DFT results

Crystal & Space group & Theory & Result & expt. \\
\hline
Ba$_{2}$MgGa$_{4}$Ge$_{3}$ & P$\bar{4}$m2, tetragonal & DFT-r2SCAN & states at the Fermi level 0.35 per eV per atom & - \\
Y$_{3}$MgAlS$_{7}$ & P6$_{3}$, hexagonal & DFT-r2SCAN & gap slope with pressure -4.7 meV/GPa; calculated gap slope with log volume 0.29 eV; calculated least direct gap slope with log volume -0.17 eV; hydrostatic bulk modulus 61.3 GPa & - \\
Zr3MnIr2 & P4/mmm & DFT-r2SCAN & states at Fermi level with spin-orbit coupling 0.61 per eV per atom; cohesive energy with spin-orbit coupling 6.07 eV/atom & - \\
CaMo2O4 & Cm & r²SCAN+U & volume 13 Å³/atom & - \\
calcium hexafluoroplumbate (CaPbF$_{6}$) & Fm$\bar{3}$m, cubic & DFT-HSE06 & calculated least direct gap 5.99 eV; calculated band gap with spin-orbit coupling 6.01 eV; calculated least direct gap with spin-orbit coupling 6.01 eV & - \\
LuScS$_{2}$Cl$_{2}$ & Pmm2, orthorhombic & r²SCAN+rVV10 & hole mass (along a) 0.42 m_e; hole mass (along b) 0.75 m_e & - \\
Ca2MnO3(PO4) & Cm & r²SCAN+U & distance to the next valence band of its spin 0.08 eV & - \\
Na$_{2}$YIrO$_{6}$ & P2$_{1}$/c, monoclinic & DFT-HSE06 & calculated least direct gap 0.90 eV & - \\
BaHoAgSe2S & Cmcm & r²SCAN+rVV10 & hole mass (along a) 0.36 m_e; hole mass (along b) 0.94 m_e; hole mass (along c) 1.3 m_e & - \\
RuSbPo & P2$_{1}$/c, monoclinic & DFT-r2SCAN & energy above hull 16 meV/atom; cohesive energy 3.83 eV/atom; density 10.12 g/cm³; formation energy with spin-orbit coupling -0.089 eV/atom & - \\
Y$_{4}$Bi$_{3}$P & Cmmm, orthorhombic & r²SCAN+rVV10 & permittivity at 633 nm (ε1) 7.6; permittivity at 633 nm (ε2) 11 & - \\
Zn$_{2}$InGa$_{4}$ & Immm, orthorhombic & DFT-r2SCAN & formation energy 0.1 eV/atom & - \\
PdPt$_{3}$Ga$_{2}$ & Pmc2$_{1}$, orthorhombic & DFT-r2SCAN & mean Bader charge (Pd) -0.18 e; mean Bader charge (Pt) -0.53 e; mean Bader charge (Ga) 0.89 e & - \\
Li$_{2}$SnTeO$_{6}$ & Pnn2, orthorhombic & DFT-r2SCAN & r2SCAN gap without the coupling 3.09 eV & band gap 4.0 eV \\
Sc2ZrZn5 & I4/mmm & DFT-r2SCAN & absorption of a small sphere in water (400 to 700 nm) 14 μm²/μm³; absorption of a small sphere in water (700 to 1350 nm) 5.5 μm²/μm³ & - \\
YIrPtSi$_{2}$ & P4/nmm, tetragonal & DFT-r2SCAN & mean Bader charge (Y) 1.82 e; mean Bader charge (Ir) -1.57 e; mean Bader charge (Pt) -2.37 e; mean Bader charge (Si) 1.06 e & - \\
RbCeIn$_{2}$Br$_{6}$ & R3, rhombohedral & r²SCAN+U & distance to the next valence band of its spin 0.13 eV; distance to the valence top of the other spin 0.13 eV & - \\
Pt$_{9}$Ga$_{3}$B$_{4}$ & P$\bar{6}$2c, hexagonal & DFT-r2SCAN & states at the Fermi level 0.28 per eV per atom & - \\
SrRhPdGe$_{2}$ & P4/nmm, tetragonal & DFT-r2SCAN & mean Bader charge (Sr) 1.41 e; mean Bader charge (Rh) -0.61 e; mean Bader charge (Pd) -0.82 e; mean Bader charge (Ge) 0.01 e & - \\
Au$_{4}$SnSb$_{3}$ & Pm$\bar{3}$m, cubic & DFT-r2SCAN & states at the Fermi level 0.42 per eV per atom & - \\
cubic lead scandium tantalate & Fm$\bar{3}$m, cubic & r²SCAN shifted to the HSE06 gap+SOC & refractive index at long wavelengths 2.48; electronic permittivity 6.15; refractive index at 589 nm 2.61; Abbe number 15; onset of direct absorption at 1 per μm 3.24 eV; calculated onset above band gap 0.00 eV & Pb2ScTaO6 (perovskite): refractive index 2.443 (single crystal, at 700 nm, prism critical angle) \\
EuTiO$_{3}$Cl & C2/m, monoclinic & DFT-r2SCAN & bulk modulus 94 GPa & - \\
Zr$_{6}$CoGe$_{2}$ & P$\bar{6}$2m, hexagonal & DFT-r2SCAN & log moment slope with log volume 12.5; hydrostatic bulk modulus 122 GPa & - \\
Cs$_{2}$CaHgCl$_{6}$ & Fm$\bar{3}$m, cubic & r²SCAN+rVV10 & mean Bader charge (Cs) 0.88 e; mean Bader charge (Ca) 1.58 e; mean Bader charge (Hg) 1.00 e; mean Bader charge (Cl) -0.72 e & - \\
VNi$_{4}$Pt & F$\bar{4}$3m, cubic & DFT-r2SCAN & reflectance (450 nm) 66 %; reflectance (550 nm) 70 %; reflectance (633 nm) 69 %; reflectance (650 nm) 70 % & - \\
ScMgAu2Zn2 & P-3m1 & DFT-r2SCAN & permittivity at 633 nm (ε1) -5.0; permittivity at 633 nm (ε2) 11 & - \\
monoclinic UCe$_2$Rb$_2$Se$_6$ & C2/m & r²SCAN+rVV10 & site moments (Ce) 1.00 μB; site moments (U) 2.00 μB & - \\
CaCuP$_{4}$O$_{12}$ & C2/c, monoclinic & DFT-HSE06 & sizes of the largest moments within atomic spheres (Cu) 0.82 μB & - \\
Yb$_{2}$W$_{2}$C$_{3}$ & C2/m, monoclinic & DFT-r2SCAN & formation energy -0.3 eV/atom & - \\
Sc$_{5}$RuGa$_{2}$ & Pbam, orthorhombic & DFT-r2SCAN & electrons per atom (filled shells, Sc 3d) 1.8; band centre from the Fermi level (filled shells, Sc 3d) -1.60 eV; electrons per atom (filled shells, Ru 4d) 7.6; band centre from the Fermi level (filled shells, Ru 4d) -2.24 eV; electrons per atom (filled shells, Ga 4s) 1.3; band centre from the Fermi level (filled shells, Ga 4s) -6.43 eV & - \\
PbV(OH)$_{2}$F$_{3}$ & P$\bar{1}$, triclinic & r²SCAN+U+rVV10 & mean Bader basin volume (Pb) 21.2 Å³; mean Bader basin volume (V) 7.8 Å³; mean Bader basin volume (O) 14.2 Å³; mean Bader basin volume (H) 1.5 Å³; mean Bader basin volume (F) 14.0 Å³ & - \\
Re$_{3}$Ge$_{7}$ & Cmcm, orthorhombic & DFT-r2SCAN & interband ε2 (0.5 eV) 4.1; interband ε2 (0.75 eV) 4.3; interband ε2 (1 eV) 4.8; interband ε2 (1.25 eV) 8.1; interband ε2 (1.5 eV) 11; interband ε2 (2 eV) 15 & - \\